DFT results

r²SCAN gives ZnAl2S4 (P-42m) a computed band gap E_g of 3.50 eV. In the lab, ZnAl2S4 (Fd-3m) shows a band gap of 3.5 eV (single crystal, 300 K, optical absorption edge). r²SCAN predicts that paratellurite (TeO2) has a unit-cell parameter a of 4.845 Å, a lattice constant c of 7.703 Å, a calculated density of 5.863 g cm⁻³, a mean nearest-neighbour (NN) spacing of 1.885 Å, a minimum first-shell distance around O of 1.885 Å and a distance from oxygen to the furthest atom in its first coordination sphere of 2.126 Å. Experiment gives TeO2 (P41212) a = 4.808, c = 7.612 Å (X-ray diffraction) and a density of 5.99 g/cm³ (paratellurite, 298 K). MACE-MPA-0 (machine-learned potential) predicts that Sc2PdCu (P4/mmm) has an atomic volume of 17.7 Å^3/atom. HSE06 gives Hf3TiIn (Imm2) (+3% uniaxial strain along [100]) a density of electronic states g(E) within roughly 0.2 eV on either side of the Fermi level of 0.586 states/eV per atom, a ΔE vs. the undeformed cell of 5.043 meV atom⁻¹ and a uniaxial stress (+ tensile, − compressive) of 2.466 GPa. GW (G0W0@r2SCAN) predicts that BeCdO2 (I-42d) (at 12 gigapascals) has a computed band gap E_g of 3.35 eV. LDA gives InBPSb (Pmm2) an enthalpy of formation of 0.05 eV/atom. rev-vdW-DF2 gives Rb2SrIn (P4/mmm) (remark: without LO-TO splitting) a highest-frequency Γ mode without LO–TO splitting of 79 1/cm. r²SCAN gives Au (uniaxially strained by +0.75% along [111]) (remark: doubtful: the k-mesh, or the interpolation on it, may be too coarse) an atomic volume of 17.5 Å^3/atom. Experiment gives unstrained Au (Fm-3m) a volume of 16.88 Å³/atom (293 K, diffraction).